## magnesium metagermanate (No. 8)
LAK results
V/N: 11.0 Å³ per atom
measured: MgGeO3 (C2/c): volume 10.88 Å³/atom (293 K, diffraction)

## ScGaN2 (P4/mmm)
DFT (PBE) results
formation energy: -0.87 eV/atom

## NaCl-type strontium monotelluride
PET-OMat-S (machine-learned potential) results
shear modulus (VRH average): 20.18 GPa
aggregate Young's modulus Y (VRH): 50.45 GPa
elastic tensor component C11: 75.62 GPa
elastic tensor component C12: 12.69 GPa
elastic tensor component C44: 14.87 GPa
polycrystalline Poisson's ratio ν (Hill average): 0.250

## sellaite (magnesium difluoride), under uniaxial strain of -0.8% in the [110] direction
PBEsol+D3 results
V/N: 10.8 Å³ per atom
measured: unstrained MgF2 (P42/mnm): volume 10.88 Å³/atom (diffraction)

## ordered Al0.75Ga0.25Te (No. 97), P = 1.5 GPa
DFT (PBEsol) results
computed electronic band gap: 0.00 eV

## ordered Ga0.25Al0.75N (No. 12)
MACE-MPA-0 (machine-learned potential) results
V/N: 10.3 Å³ per atom

## tausonite (strontium titanium oxide)
DFT-LDA results
lowest optical phonon frequency at Γ (imaginary shown as negative): 51.97 1/cm
one-third of the trace of the high-frequency dielectric tensor: 6.391
measured: electronic permittivity 6.1 (refractive index squared)

## Ga6Sb5Bi (No. 115)
PET-OMAD-S (machine-learned potential) results
V/N: 29.0 Å³ per atom

## MoGe (P213), on the lattice of RuGe
DFT (PBE) results
mean NN distance: 2.468 Å
mean bond length between the Mo site and its 13 nearest neighbours: 2.800 Å

## Zn2NdSi2 (No. 139), P = 4 GPa
DFT-LDA results
magnetization M: 0.71 Bohr magnetons per atom

## antimony tritelluride (No. 12)
r²SCAN+D3(BJ) results
lattice parameter a: 15.41 Å
lattice constant b: 4.243 Å
lattice constant c: 10.17 Å
ρ: 6.281 g cm⁻³
mean NN distance: 2.852 Å
lattice parameter β (conventional cell): 95.50 °
measured: Sb2Te3 (rhombohedral, R-3m): density 6.5 g/cm³

## VTaTiSi6 (No. 3), (001) plane strained biaxially by -3%, remaining dimensions unchanged
DFT (PBEsol) results
D(E) averaged from about 0.2 eV below to about 0.2 eV above EF: 0.263 states/eV per atom
strain energy: 40.38 meV per atom
direction-averaged in-plane stress σip (positive for tension): -17.01 GPa

## Sn5Ge11 (P3m1)
PET-OMat-S (machine-learned potential) results
formation energy: 0.05 eV/atom

## AuFeNdSi3 (No. 187)
r2SCAN meta-GGA results
DOS spin polarization near EF: 0.83 %
largest single-site spin moment (m_max): 2.978 Bohr magnetons

## SnO2 (P6222)
WC results
remark: doubtful: it includes the strain energy of another functional's geometry
total energy with respect to the Fddd structure: 1.57 meV per atom

## CoTiGe (No. 189), -1.5% (0001) biaxial strain
DFT (PBE) results
lattice parameter a: 6.084 Å
lattice constant c: 3.814 Å
ρ: 7.312 g cm⁻³
mean NN distance: 2.452 Å
shortest Ge–X distance (X in the first shell): 2.361 Å
longest Ge–neighbour distance in the first coordination sphere: 2.659 Å
measured: unstrained CoTiGe (Fe2P type, P-62m): a = 6.222, c = 3.728 Å

## ordered Ga1.5Al0.5O3 (No. 146)
PET-OMat-S (machine-learned potential) results
V/N: 9.7 Å³ per atom

## CuNi2Co (No. 187)
PET-OMat-S (machine-learned potential) results
V/N: 11.0 Å³ per atom

## Cu2NiPbS4 (I-4), +1.6% uniaxial strain along [001], other dimensions held
SevenNet-0 (machine-learned potential) results
strain energy: 0.997 meV per atom
axial stress under uniaxial loading (tensile positive): 0.990 GPa

## BeLa2Sb2Se (P-6m2)
r2SCAN meta-GGA results
computed direct band gap: 0.966 eV

## NiCo3RuSi10 (No. 44)
DFT (PBEsol) results
computed electronic band gap: 0.00 eV

## ordered CdSe0.5Te0.5 (No. 115)
DFT (PBEsol) results
formation energy: -0.46 eV/atom

## alpha-titanium (No. 194), -0.8% (0001) biaxial strain
SevenNet-0 (machine-learned potential) results
lowest optical phonon frequency at Γ (imaginary shown as negative): 58.79 1/cm

## rock-salt gallium(III) nitride (No. 225)
MACE-MPA-0 (machine-learned potential) results
remark: without LO-TO splitting
ω_max(Γ): 137 1/cm
measured: GaN (F-43m): highest zone-centre phonon 552 cm⁻¹

## gamma-P3N5 (Imm2), -1.2% biaxial strain in the (001) plane
PBEsol+D3(BJ) results
V/N: 8.9 Å³ per atom
measured: unstrained P3N5 (Imm2): volume 9.25 Å³/atom (diffraction)

## zinc-blende HfC (F-43m)
DFT-LDA results
shear modulus (VRH average): 21.88 GPa
aggregate Young's modulus Y (VRH): 63.00 GPa
elastic tensor component C11: 179.1 GPa
elastic tensor component C12: 170.6 GPa
elastic tensor component C44: 54.33 GPa
measured: HfC (B1 NaCl, Fm-3m): Young's modulus 461 GPa (298 K); HfC (Fm-3m): shear modulus 193 GPa (polycrystal, 298 K, C/Hf 0.967, adjusted to zero porosity)

## BaSnZr2O6 (Pmm2), -1.2% biaxial strain in the (010) plane
DFT (PBE) results
strain energy: 3.234 meV per atom
direction-averaged in-plane stress σip (positive for tension): -2.814 GPa

## TaSi3C4 (No. 156)
DFT (PBE) results
D(E) averaged from about 0.2 eV below to about 0.2 eV above EF: 0.298 states/eV per atom
shear modulus (VRH average): 119.0 GPa
aggregate Young's modulus Y (VRH): 299.1 GPa
elastic tensor component C11: 421.1 GPa
elastic tensor component C12: 105.7 GPa
elastic tensor component C13: 79.33 GPa

## NiAu2Fe (No. 123)
PET-OMat-S (machine-learned potential) results
remark: not the ground state
elastic tensor component C44: 75.55 GPa
polycrystalline Poisson's ratio ν (Hill average): 0.390
vL (polycrystal): 3.700 km/s
shear sound speed (polycrystalline): 1.573 km/s
Debye temperature (elastic): 215.6 K

## YC6 (No. 194)
DFT (PBEsol) results
ρ: 3.782 g cm⁻³
mean NN distance: 1.609 Å
lattice parameter a: 4.326 Å
lattice constant c: 8.723 Å
mean bond length between the Y site and its 12 nearest neighbours: 2.614 Å

## WSTe (No. 164)
DFT (PBE) results
computed direct band gap: 1.515 eV

## Fe3Co3Mg2C2 (P4mm)
DFT (PBEsol) results
V/N: 10.6 Å³ per atom